Simulation summary

## HgZn$_4$S$_3$Se$_2$ in Cm
PET-MAD-S 1.6 (machine-learned potential) results
modulus of rigidity (Hill average): 27.09 GPa
modulus of elasticity (Hill average): 71.23 GPa
Poisson's ratio ν$_H$ in the Hill approximation: 0.315
longitudinal sound velocity v$_l$ (polycrystalline): 4.306 km/s
transverse elastic wave velocity in the polycrystal: 2.239 km/s
elastic-constant Debye temperature T$_D$: 266.2 K

## cesium titanium chromium fluoride Cs$_3$Ti$_2$CrF$_{12}$ in Amm2
PBEsol results
density ρ: 4.042 g/cm3
mean nearest-neighbour distance: 2.113 angstrom
unit-cell edge length a: 3.969 angstrom
cell parameter along the b axis: 16.63 angstrom
unit cell dimension c: 9.639 angstrom
mean Ti-site bond distance (CN = 6): 1.948 angstrom

## GeSn$_2$N$_4$ in P2$_1$/m, +3.6% shear deformation between [100] and [010]
r²SCANh results
calculated energy gap: 1.72 eV

## NiCuAl2 in P4/mmm, +3.6% biaxial strain in the (001) plane
MACE-MPA-0 (machine-learned potential) results
frequency of the lowest Γ-point optical mode (negative values denote imaginary frequencies): 130.8 cm-1

## L12 ScPt$_3$ in Pm-3m, at the lattice parameters of TiPt$_3$
CHGNet 0.3.0 (machine-learned potential) results
remark: without LO-TO splitting
top zone-centre optical mode: 209 cm-1

## IrAl in R-3m
PBE results
density of states within about 0.4 eV of the Fermi energy: 0.503 states/eV per atom

## Cs$_2$HgPBr$_6$ in P4/mmm
SevenNet-l3i5 (machine-learned potential) results
modulus of rigidity (Hill average): 11.32 GPa
modulus of elasticity (Hill average): 29.40 GPa
elastic constant C$_{11}$: 52.89 GPa
elastic constant C$_{12}$: 19.44 GPa
elastic constant C$_{13}$: 12.22 GPa
elastic constant C$_{33}$: 33.75 GPa

## BiSbSeTe$_2$ in Imm2
PBEsol results
V/N: 29.8 Å3/atom

## barium tantalum titanium oxide Ba$_3$TaTi$_2$O$_9$ in P4/mmm, ε = -4.5% along [100], all other strain components zero
PBE results
calculated energy gap: 0.00 eV

## BaCdPF in P4/nmm
PBE results
remark: doubtful: it includes the strain energy of another functional's geometry
ΔE$_f$: -1.95 eV atom⁻¹

## InGa3O6 in R32
PBE results
calculated energy gap: 1.86 eV
experimental value: In0.5Ga1.5O3 (alloy, monoclinic beta-Ga2O3 type (dominant), C2/m): band gap = 4.55 eV (film)

## Mg$_2$SnSiAs$_4$ in I-4, (110) in-plane biaxial strain of -2%
PBEsol results
strain-induced change in total energy: 5.905 meV per atom
average in-plane stress (tensile positive): -1.778 GPa

## wurtzite GaN in P63mc, +3% shear strain between [1-100] and [0001]
HSE06@PBE results
calculated energy gap: 3.13 eV
experimental value: unstrained GaN (wurtzite, P63mc): band gap = 3.44 eV (300 K)

## lutetium scandium oxide LuScO$_3$ in P3m1
PBE results
density ρ: 7.404 g/cm3
mean nearest-neighbour distance: 2.159 angstrom
unit-cell edge length a: 3.484 angstrom
unit cell dimension c: 5.715 angstrom
mean Lu-site bond distance (CN = 7): 2.295 angstrom

## Sn3Si2C3 in P3m1
PBE results
density ρ: 5.301 g/cm3
mean nearest-neighbour distance: 2.077 angstrom
unit-cell edge length a: 3.320 angstrom
unit cell dimension c: 14.71 angstrom
mean first-shell distance at the Sn site: 2.603 angstrom

## rubidium nitride RbN$_2$ in I4/mmm, (100) in-plane biaxial strain of +0.75%
PET-OMat-S (machine-learned potential) results
frequency of the lowest Γ-point optical mode (negative values denote imaginary frequencies): 139.8 cm-1